Calculated properties

Ba2ScNbO6 in Pmm2, no. 25
functional: DFT (r2SCAN)
remark: doubtful
hole effective mass (harmonic mean over directions): 1.679 m0

ScFe4AlN2 in P-6m2, no. 187, at the lattice parameters of ScTi4AlN2
functional: DFT-PBEsol
DOS at E_F: 1.026 states/eV per atom
spin polarization around the Fermi energy: -48.34 %
maximum atom-resolved spin moment: 1.997 Bohr magnetons

TiTaGe2 in Pmm2, no. 25
functional: DFT-PBE
ΔE_f: -0.3 eV atom⁻¹

Al2SeTe2 in R-3m, no. 166
functional: DFT (LDA)
V/N: 25 Å³ per atom

Co2NiFe in I4/mmm
functional: DFT (LDA)
DOS near E_F (about ±0.2 eV): 0.988 states/eV per atom
average Fermi velocity: 3.089 10⁵ m/s
spin polarization around the Fermi energy: -62.59 %
maximum atom-resolved spin moment: 2.473 Bohr magnetons

InGaSe2 in I222, no. 23, +1.2% equibiaxial strain in (001)
functional: DFT (r2SCAN)
calculated band gap E_g: 0.3 eV

Y2AlN3 in P-3m1
functional: DFT-PBE
V/N: 13 Å³ per atom

Ba2ZrTiO6 in P4/mmm, no. 123
functional: HSE03
calculated band gap E_g: 3.0 eV
measured: Ba2ZrTiO6 (alloy, Pm-3m): band gap 3.3 eV (diffuse reflectance)

Hf3Zr3Al6C10 in P3m1, no. 156, +4.5% equibiaxial strain in (11-20)
functional: DFT (r2SCAN)
V/N: 13 Å³ per atom

RbAgO in P4/nmm
functional: hybrid DFT (HSE06)
calculated band gap E_g: 1.6 eV

Pb3ZnTe4 in R-3m, no. 166, pressurized to 6 GPa
functional: DFT-PBEsol
V/N: 28 Å³ per atom

BiSbSe3, sheet, uniaxial Δa/a_0 = +2% at fixed transverse dimensions, with a the shortest lattice vector
functional: HSE06@PBE
calculated band gap E_g: 1.0 eV

Ta3SiC4 in P-43m, no. 215, +3% strain applied along the [001] axis
functional: rev-vdW-DF2
calculated band gap E_g: 0.0 eV

Hf6CN5 in P-3m1, no. 164, -0.5% strain applied along the [1-100] axis
functional: DFT (r2SCAN)
V/N: 12 Å³ per atom

Ga5P2As2Sb in R3m, -3% biaxial strain in the (0001) plane
functional: optB88-vdW
calculated band gap E_g: 0.0 eV

FeB-type TiSi
functional: SevenNet-l3i5 (machine-learned potential)
V/N: 15 Å³ per atom

Fe2CoPt2 in I4mm, no. 107
functional: DFT-PBE
DOS near E_F (about ±0.2 eV): 0.722 states/eV per atom
spin polarization around the Fermi energy: -37.78 %
maximum atom-resolved spin moment: 2.782 Bohr magnetons

GeSiO4 in Cmmm, no. 65, -1% strain applied along the [001] axis
functional: DFT-PBEsol
V/N: 9 Å³ per atom

zinc-blende SnC
functional: r²SCAN0
calculated smallest valence-to-conduction band gap at the same k-point: 2.455 eV

Cd2SSe in P3m1, no. 156, +1.5% [11-20] uniaxial strain, lateral dimensions fixed
functional: DFT-PBEsol
hole effective mass (harmonic mean over directions): 0.224 m0
strain energy per atom: 1.219 meV per atom
uniaxial stress (tension positive): 1.172 GPa

PtCoNi2Si4 in Pm, no. 6
functional: SevenNet-0 (machine-learned potential)
remark: doubtful: it relaxed to a cell whose proportions differ from the given one's by over 8%
compression modulus: 171 GPa

TiRh in P4/mmm, -1% biaxial strain in the (110) plane
functional: LDA+SOC
calculated band gap E_g: 0.0 eV
measured: unstrained TiRh (phase not stated): band gap 0 eV (a metal, no gap)

SnSb2Te4, sheet
functional: DFT-PBEsol
conduction band minimum below the vacuum level: 4.3 eV

PbSi4CGe4 in R3m, no. 160, pressurized to 4 GPa
functional: GFN1-xTB (tight binding)
DOS near E_F (about ±0.2 eV): 0.322 states/eV per atom

SbGa3Al2N6 in Cm, no. 8
functional: PET-OMat-S (machine-learned potential)
ΔE_f: -0.5 eV atom⁻¹

Ba3MgNb2O9 in P-3m1, -2.4% uniaxial strain along [0001]
functional: DFT (LDA)
hole effective mass (harmonic mean over directions): 1.277 m0

thiospinel CoNi2S4 in Fd-3m, no. 227, +1% equibiaxial strain in (100)
functional: DFT-PBE
V/N: 15 Å³ per atom

ZrHf3Si8 in Cm, no. 8
functional: SevenNet-l3i5 (machine-learned potential)
V/N: 17 Å³ per atom

KEuPd5Zn5 in Cmm2, no. 35, at the lattice parameters of KEuPd5Cu5
functional: revPBE+U
maximum atom-resolved spin moment: 6.899 Bohr magnetons

PdTe2 in P-3m1, no. 164
functional: LDA (VWN)
DOS near E_F (about ±0.2 eV): 0.480 states/eV per atom
average Fermi velocity: 6.650 10⁵ m/s

SnZn2O3 in C2
functional: DFT-PBEsol
V/N: 14 Å³ per atom

CdZnTe2 in P3m1
functional: DFT-PBE
calculated smallest valence-to-conduction band gap at the same k-point: 0.658 eV